{"compound": "Mg3Te2S", "space_group": "Cc", "system": "+0.75% (001) biaxial strain", "method": "DFT-r2SCAN", "volume [Å³ per atom]": 29.9}
{"compound": "Al7Sb", "space_group": "P-6m2", "method": "OFR2", "volume [Å³ per atom]": 17.6}
{"compound": "ordered LuTa0.5Nb0.5Se4", "space_group": "C2", "method": "DFT-PBEsol", "lowest optical phonon at the zone centre (negative if imaginary) [cm⁻¹]": 44.54}
{"compound": "NaCl-type gallium(III) nitride", "experimental value": "GaN (P63mc): volume 11.52 Å³/atom (diffraction)", "method": "vdW-DF3-opt2", "volume [Å³ per atom]": 9.6}